DFT results

| Compound | Space group | System | lab value | Functional | Remark | Average volume per atom [Å^3/atom] |
|---|---|---|---|---|---|---|
| monoclinic AlGa3PAsSb2 | #6 | - | - | SevenNet-0 (machine-learned potential) | - | 25.8 |
| cubic YAu2Al | #225 | - | - | r²SCAN+rVV10 | - | 19.4 |
| tetragonal Cs2PbF2At2 | #139 | at 1.5 GPa | - | HSE | - | 33.7 |
| rock-salt TiN | Fm-3m | -2.4% biaxial strain in the (111) plane | unstrained TiN (Fm-3m): volume 9.49 Å³/atom (diffraction) | GGA-PBEsol | - | 9.0 |
| monoclinic GaAl3Sb3As | #6 | - | - | GGA-PBEsol | - | 27.5 |
| AuTlBr4 | C2/m | -1.5% biaxial strain in the (010) plane | - | rVV10 | - | 32.3 |
| trigonal MgYAu2Cd2 | #164 | - | - | PET-MAD-S 1.6 (machine-learned potential) | - | 21.0 |
| tetragonal Nb8Cu3Ag | #107 | - | - | r²SCAN | - | 16.5 |
| trigonal Ti2Mo2Se5Te3 | #156 | +2% biaxial strain in the (0001) plane | - | r²SCAN+rVV10 | - | 24.1 |
| tetragonal V6Mn4CoPd | #139 | - | - | r²SCAN | doubtful | 13.5 |
| tetragonal CuAuSn | #139 | +3% uniaxial strain along [110] | - | GGA-PBEsol | - | 17.9 |
| Pt2CdB | P-3m1 | - | - | HSE12s | - | 14.6 |
| tetragonal Ti3Au | #123 | - | Ti3Au (Pm-3m): volume 17.83 Å³/atom (diffraction) | r²SCAN | - | 17.0 |
| tetragonal Ba4GeS5 | #79 | - | - | GGA-PBEsol | - | 29.8 |
| monoclinic La6As2SbBi3 | #12 | - | - | HSE | - | 33.8 |
| rhombohedral SrS2O6 | #146 | - | - | MACE-MPA-0+D3(BJ) (machine-learned potential) | - | 18.7 |
| cubic InGe | #227 | - | - | PET-OMAD-S (machine-learned potential) | - | 21.8 |
| LaCuNiP2 | I-4m2 | - | - | r²SCAN-L | - | 16.6 |
| tetragonal BaRh2GaAs | #107 | -1% biaxial strain in the (100) plane | - | r²SCAN | - | 21.1 |
| monoclinic NaO | #12 | - | NaO (P-62m): volume 12.48 Å³/atom (diffraction) | HSE | - | 13.7 |
| monoclinic Bi8Pd3Rh | #12 | - | - | r²SCAN+D3(BJ)-ATM | - | 24.5 |
| rhombohedral Ge2Si2C | #160 | - | - | GFN1-xTB (tight binding) | - | 18.1 |
| T′-La2CuO4 | #139 | -2.25% biaxial strain in the (100) plane | unstrained La2CuO4 (Cmce): volume 13.63 Å³/atom (diffraction) | GGA-PBEsol | - | 13.7 |
| rhombohedral Bi2TeS | #160 | - | - | LDA | - | 27.6 |